According to DFT (LDA), α-NiS ((0001) plane strained biaxially by -1%) has a V/N of 12.3 A^3/atom. In the lab, unstrained NiS (P63/mmc) shows a volume of 13.60 Å³/atom (diffraction).
At the PBE+U level, GdNi5 in P6/mmm shows a DOS within ~0.2 eV of EF of 1.091 states/eV per atom and a spin polarisation of the electronic states near the Fermi level of -11.87 %.